DFT results

Task: estimate the DFT (PBEsol) result for Zn$_3$TeO$_6$ (R3) ((0001) plane strained biaxially by -2.4%).
Answer: computed smallest valence-to-conduction band gap at the same k-point 1.252 eV

Q: What does DFT (PBEsol) give for MnFeNi$_6$ (P4/mmm)?
A: The magnetic moment per atom is 1.20 μB per atom.

Q: What does MACE-MPA-0 (machine-learned potential) give for NaSnNbBiO$_6$ (F$\bar{4}$3m)?
A: The ΔE$_f$ is -1.73 eV atom⁻¹.

Task: estimate the PET-OMAD-S+D3(BJ) (machine-learned potential) result for W4Se5Te3 (Cm) (remark: without LO-TO splitting).
Answer: highest optical phonon frequency at Γ 300 cm⁻¹

Task: estimate the DFT (PBEsol) result for ordered Sc$_{0.5}$In$_{0.5}$N (P4/mmm) (under uniaxial strain of -2% in the [110] direction).
Answer: total energy per atom referenced to zero strain 4.395 meV/atom and σ$_{uniaxial}$ (tensile > 0) -6.020 GPa

Q: What does r2SCAN meta-GGA give for Cs2CdSeSO6 (R3m) (at 4.5 GPa)?
A: The atomic volume is 16.8 Å³/atom.

Q: What does HSEsol give for ordered W$_{0.5}$Mo$_{0.5}$O$_3$ (P2$_1$/m)?
A: The computed bandgap energy is 2.47 eV.

Task: estimate the EAM (force field) result for TaW$_6$Mo (P2/m) ((001) plane strained biaxially by -2%).
Answer: atomic volume 15.7 Å³/atom

Task: estimate the r2SCAN meta-GGA result for ordered Si$_{2.5}$Ge$_{0.5}$N$_4$ (Pm).
Answer: lattice parameter a 7.659 Å, cell parameter along the b axis 2.934 Å, length of lattice vector c 7.684 Å, ρ$_{calc}$ 3.603 g/cm³, avg. NN distance r$_{NN}$ 1.736 Å and conventional unit-cell parameter β 119.8 °

Task: estimate the mBJ result for defect chalcopyrite CdGa$_2$Se$_4$ ((001) plane strained biaxially by +3%).
Answer: computed smallest valence-to-conduction band gap at the same k-point 2.412 eV
As measured, unstrained CdGa2Se4 (I-4) has a smallest direct gap of 2.5 eV (direct, photoconductivity).

Task: estimate the MACE-MPA-0 (machine-learned potential) result for Pb$_2$HgB$_2$O$_6$ (R$\bar{3}$m).
Answer: wavenumber of the lowest-lying optical phonon at the Brillouin zone centre (negative if imaginary) -76.23 cm⁻¹

Q: What does SCAN give for CrI$_2$ (P2$_1$) ((010) plane strained biaxially by +4.5%, remaining dimensions unchanged) (remark: doubtful)?
A: The effective mass of electrons is 1.41 m_e.

Q: What does PBE+D3(BJ) give for MgSnO2 (Pmm2) (on the lattice of CdSnO2)?
A: The computed smallest valence-to-conduction band gap at the same k-point is 1.645 eV.

Q: What does PET-OMat-S (machine-learned potential) give for In3SbP2 (I-4m2) (-1% biaxial strain in the (110) plane)?
A: The atomic volume is 29.3 Å³/atom.

Q: What does DFT (PBEsol) give for Na$_6$SbBi (P$\bar{6}$m2) (remark: doubtful: the gap is so narrow that the bands may be crossed or inverted)?
A: The computed smallest valence-to-conduction band gap at the same k-point is 0.048 eV.

Q: What does HSE06@PBE give for AlZr$_2$NbO$_8$ (I$\bar{4}$)?
A: The computed bandgap energy is 4.96 eV.

Q: What does DFT (PBEsol) give for Sn3GeO8 (C2/m) (+1.5% biaxial strain in the (010) plane)?
A: The computed bandgap energy is 0.76 eV.

Task: estimate the LAK result for CaMg$_2$PBi (P3m1) ((11$\bar{2}$0) plane strained biaxially by +3.6%).
Answer: hole effective mass (harmonic mean over directions) 0.202 m_e, total energy per atom referenced to zero strain 18.18 meV/atom and mean biaxial stress (tension positive) 2.971 GPa

Task: estimate the DFT (PBE) result for ZrSiC$_2$ (P3m1).
Answer: atomic volume 13.4 Å³/atom

Q: What does SevenNet-l3i5 (machine-learned potential) give for Sc$_2$Ni$_2$N$_3$Cl$_3$ (P$\bar{6}$m2)?
A: The wavenumber of the lowest-lying optical phonon at the Brillouin zone centre (negative if imaginary) is -197.8 cm⁻¹.

Task: estimate the GW (G₀W₀@PBE) result for ordered GaP$_{0.5}$As$_{0.5}$ (Cm).
Answer: computed bandgap energy 1.63 eV
In the lab, GaP0.5As0.5 (alloy, F-43m) shows a band gap of 2.05 eV.

Q: What does DFT (PBEsol) give for ordered Sc$_{0.6}$Al$_{0.4}$N (R$\bar{3}$m) ((0001) plane strained biaxially by +2.4%)?
A: The total energy per atom referenced to zero strain is 18.37 meV/atom and the mean biaxial stress (tension positive) is 12.00 GPa.

Task: estimate the DFT (PBE) result for NbPBr (P-6m2) (remark: doubtful: it includes the strain energy of another functional's geometry).
Answer: ΔE$_f$ -0.34 eV atom⁻¹

Q: What does PET-MAD-S 1.6 (machine-learned potential) give for Al$_5$C$_3$N (P6$_3$/mmc) (under uniaxial strain of -2% in the [0001] direction)?
A: The atomic volume is 11.0 Å³/atom.
When unstrained Al5C3N (P63mc) is measured, the volume is 11.22 Å³/atom (diffraction).